Simulation summary

According to GGA-PBEsol, Ir2In3 in P-3m1 has a formation enthalpy of -0.11 eV per atom. According to MS-B86bl, In₂Pt in Fm3̄m has a formation enthalpy of -0.51 eV per atom. At the PET-MAD-S 1.6 (machine-learned potential) level, A15 SnV₃ in Pm3̄n shows a formation enthalpy of -0.10 eV per atom. When SnV3 (Pm-3n) is measured, the formation enthalpy is -66.9 kJ/mol (cubic, 298 K). According to HSE, As₂Fe₃HfTi in R3m (superlattice, 2/2 stacking) has a formation enthalpy of -0.10 eV per atom. According to GGA-PBEsol, CoVS3 in P21/m has a formation enthalpy of -0.81 eV per atom. At the BLYP level, GaIrSi in P2/m (superlattice, 1/1 stacking) (remark: doubtful: it includes the strain energy of another functional's geometry) shows a formation enthalpy of -0.21 eV per atom. At the r²SCAN level, PdTaV in P4mm (superlattice, 1/1 stacking) shows a formation enthalpy of -0.21 eV per atom. At the HSE level, Ag₂AuBaPt₂ in Cccm shows a formation enthalpy of -0.39 eV per atom. According to r²SCAN, PdAgAuSe in Amm2 (1 + 1 superlattice) has a formation enthalpy of -0.08 eV per atom. At the GGA-PBEsol level, RbBrF in I4/mmm shows a formation enthalpy of -1.91 eV per atom. At the mBEEF level, GePdTi in Pnma (remark: doubtful: it includes the strain energy of another functional's geometry) shows a formation enthalpy of -0.83 eV per atom. According to HSE, As₂CCsK in C2/m (superlattice, 4/4 stacking) has a formation enthalpy of -0.01 eV per atom. At the r²SCAN level, Ti2Ni3 in I4/mmm (remark: doubtful: it includes the strain energy of another functional's geometry) shows a formation enthalpy of -0.41 eV per atom. According to r²SCAN, N₂TiV in R3̄m (superlattice, 1/1 stacking) has a formation enthalpy of -1.59 eV per atom. According to GGA-PBEsol, orthorhombic GeNi has a formation enthalpy of -0.38 eV per atom. According to GGA-PBEsol, NdHg in Pm-3m has a formation enthalpy of -0.56 eV per atom. At the r2SCAN+rVV10 level, 1T-CrTe2 in P-3m1 shows a formation enthalpy of -0.36 eV per atom. At the HSE level, BiNaSrZn in F4̄3m shows a formation enthalpy of -0.47 eV per atom. According to HSE, Mo₂Nb₃Ti₂ in R3̄m has a formation enthalpy of -0.04 eV per atom. At the GGA-PBEsol level, UNi4Sn in F-43m shows a formation enthalpy of -0.23 eV per atom. According to GGA-PBEsol, PdPtV in Pmmn (superlattice, 2/2 stacking) has a formation enthalpy of -0.45 eV per atom. At the r²SCAN level, B₄CoCr₄Ni in Pmmm (superlattice, 1/1 stacking) shows a formation enthalpy of -0.25 eV per atom. According to LAK, φ-AgIn₂ (remark: doubtful: it includes the strain energy of another functional's geometry) has a formation enthalpy of 0.04 eV per atom. According to SevenNet-l3i5 (machine-learned potential), IrO₃Sr in Cmcm has a formation enthalpy of -1.64 eV per atom. At the r²SCAN level, N₂TaTiVZr in Pma2 (superlattice, 2/2 stacking) shows a formation enthalpy of -1.30 eV per atom. According to GGA-PBEsol, FeCo2Ir2ZnGa2 in P4mm (1 + 1 superlattice) has a formation enthalpy of -0.26 eV per atom. According to r²SCAN, AsLuNSc in P2/m (superlattice, 1/1 stacking) has a formation enthalpy of -1.64 eV per atom. According to r2SCAN+rVV10, GaNbTa in I4mm (remark: doubtful: it includes the strain energy of another functional's geometry) has a formation enthalpy of -0.21 eV per atom. At the LDA level, As₂Cd in I4₁22 shows a formation enthalpy of -0.02 eV per atom. Experimentally, it has a formation enthalpy of -23.4 kJ/mol (emf of a molten-salt cell). According to GGA-PBEsol, K2TiCl5 in P4/mmm has a formation enthalpy of -1.85 eV per atom. According to PET-OMAD-S (machine-learned potential), V6PdPt in Pm-3 (1 + 1 superlattice) has a formation enthalpy of -0.31 eV per atom. At the PET-OMat-S (machine-learned potential) level, ordered Hf₀.₅Zr₀.₅B₂ in P6/mmm (superlattice, 1/1 stacking) shows a formation enthalpy of -1.00 eV per atom.